Simulation summary

MS2 gives BaMnO3 (space group P6_3mc, No. 186) a volume per atom of 13.5 Å³/atom. In experiments on BaMnO3 (P63/mmc), the volume is 13.54 Å³/atom (diffraction).
PET-OMATPES (a learned potential that was trained on r2SCAN), at its own relaxed structure and not DFT's gives O5Sb2 (space group C2/c, No. 15) a volume per atom of 11.5 Å³/atom. Experiment gives it a volume of 11.37 Å³/atom (diffraction).
r2SCAN+D4 predicts that Ba5(BO3)3F (space group Pnma) has a volume per atom of 16.0 Å³/atom. Measurements on Ba5(BO3)3F (Pnma) find a volume of 16.12 Å³/atom (293 K, diffraction).
optB86b-vdW predicts that Ag2Sc (space group I4/mmm, No. 139) has a volume per atom of 18.4 Å³/atom.
rev-vdW-DF2 predicts that Rh2Si (space group Pnma) has a volume per atom of 13.3 Å³/atom.
PBE+D3 gives α-Tl a volume per atom of 29.6 Å³/atom. When Tl (P63/mmc) is measured, the volume is 28.57 Å³/atom (297 K, diffraction).
rVV10 predicts that Zn2MoO4(TeO3) (space group P21) has a volume per atom of 14.6 Å³/atom. When it is measured, the volume is 14.14 Å³/atom (293 K, diffraction).
DFT-HSE06 predicts that CaNO2Ta (space group Pmc2_1, No. 26) has a volume per atom of 12.3 Å³/atom.
vdW-DF2 predicts that AlBr3 (space group P2_1/c, No. 14) has a volume per atom of 35.3 Å³/atom. As measured, it has a volume of 33.86 Å³/atom (diffraction).
r2SCANh predicts that fluorite CeO2 has a volume per atom of 13.2 Å³/atom. Experiment gives it a volume of 13.19 Å³/atom (295 K, diffraction).
RPBE predicts that rhombohedral AlO3Pr has a volume per atom of 11.3 Å³/atom. Measurements on it find a volume of 10.78 Å³/atom (diffraction).
revPBE predicts that EuIr2Si2 (space group I4/mmm, No. 139) has a volume per atom of 17.5 Å³/atom. In experiments on EuIr2Si2 (I4/mmm), the volume is 16.78 Å³/atom (diffraction).
optB86b-vdW gives BaS2Sn (space group P2_1/c, No. 14) a volume per atom of 28.7 Å³/atom. Experimentally, it has a volume of 28.57 Å³/atom (diffraction).
rVV10 gives Ba3Cs2O14P4 (space group P2_12_12_1, No. 19) a volume per atom of 17.8 Å³/atom. Experiment gives it a volume of 17.60 Å³/atom (296 K, diffraction).
r2SCAN+rVV10 predicts that C15 HoRh2 has a volume per atom of 17.1 Å³/atom. In experiments on it, the volume is 17.06 Å³/atom (diffraction).
DFT-r2SCAN predicts that Zr2SnC MAX phase (space group P63/mmc) has a volume per atom of 18.1 Å³/atom.